DFT results

Compound; Space group; System; Functional; Result; measured
trigonal cadmium sulfide (CdS); P-3m1; Se replacing S, 1 in 18; DFT (PBE); "lattice parameter a 3.893 Å; lattice constant c 6.491 Å; average bond length at the dopant site (6 nearest neighbors) 2.837 Å; relative variation of the volume per atom 0.749 %"; -
orthorhombic ordered Ta0.5Nb0.5B; Amm2; -; DFT (PBEsol); "lattice parameter a 3.150 Å; length of lattice vector b 3.270 Å; lattice constant c 8.668 Å"; -
triclinic ordered K0.5Na0.5Li3PbO4; P1; Cd replacing Li (site 5 of 6), 1 in 12; DFT (r2SCAN); "lattice parameter a 5.929 Å; length of lattice vector b 6.087 Å; lattice constant c 6.837 Å; average bond length at the dopant site (4 nearest neighbors) 2.169 Å; relative variation of the volume per atom 3.887 %"; -
triclinic ordered W0.5Mo0.5SSe; P1; -; r2SCAN+D3(BJ); "lattice parameter a 3.234 Å; length of lattice vector b 5.598 Å; lattice constant c 13.14 Å"; -
GeSi3; P-4m2; -; DFT (PBEsol); "lattice parameter a 3.887 Å; lattice constant c 5.496 Å"; -
tetradymite-type Bi2Se2Te; -; -; r2SCAN+D3(BJ); "lattice parameter a 4.235 Å; lattice constant c 29.78 Å"; a = 4.183, c = 29.137 Å (diffraction)
rhombohedral WSn3S8 (tungsten tin sulfide); R-3m; In replacing Sn, 8.33% In; DFT (PBE); "lattice parameter a 7.518 Å; lattice constant c 17.91 Å; average bond length at the dopant site (6 nearest neighbors) 2.681 Å; relative variation of the volume per atom 0.599 %"; -
rhombohedral ordered InTe0.5Se0.5; R3m; -; PBE+D3(BJ); "lattice parameter a 4.189 Å; lattice constant c 50.74 Å; mass density 5.636 g/cm^3; average nearest-neighbor distance ⟨dNN⟩ 2.755 Å; average spacing between adjacent layers 8.457 Å"; -
trigonal SnSi2CGe2; P3m1; Al replacing Sn (4-fold site), 1 in 6; DFT (PBE); "lattice parameter a 3.775 Å; lattice constant c 19.20 Å; mean dopant–nearest-neighbour distance 1.958 Å; relative variation of the volume per atom -2.015 %"; -
tetragonal ordered BaZr0.5Ti0.5O3; P4mm; -; DFT (PBE); "lattice parameter a 5.797 Å; lattice constant c 4.235 Å"; -
monoclinic ordered Ge0.25Si0.75O2; P2/m; -; DFT (r2SCAN); "lattice parameter a 4.237 Å; length of lattice vector b 2.720 Å; lattice constant c 8.496 Å"; -
hexagonal tungsten mononitride (WN); P6_3mc; Ta replacing W, 1 in 18; DFT (PBEsol); "lattice parameter a 2.902 Å; lattice constant c 6.372 Å; average bond length at the dopant site (4 nearest neighbors) 2.074 Å; relative variation of the volume per atom 0.598 %"; -
cubic palladium ditelluride (PdTe2); Pa-3; -; DFT (PBE); lattice parameter a 6.708 Å; -
orthorhombic Nb-W compound NbW4; Fmmm; -; DFT (PBEsol); "lattice parameter a 3.168 Å; length of lattice vector b 4.485 Å; lattice constant c 22.53 Å; mass density 17.19 g/cm^3; average nearest-neighbor distance ⟨dNN⟩ 2.727 Å; minimum distance between any two atoms 2.723 Å"; -
tetragonal Sc-Ni-In compound Sc2Ni2In; P4/mbm; -; DFT (PBEsol); "lattice parameter a 7.087 Å; lattice constant c 3.286 Å"; a = 7.168, c = 3.332 Å (X-ray powder diffraction)
orthorhombic Co-Pt-Pd compound Co2PtPd; Cmmm; -; DFT (PBE); "lattice parameter a 5.365 Å; length of lattice vector b 7.448 Å; lattice constant c 2.680 Å"; -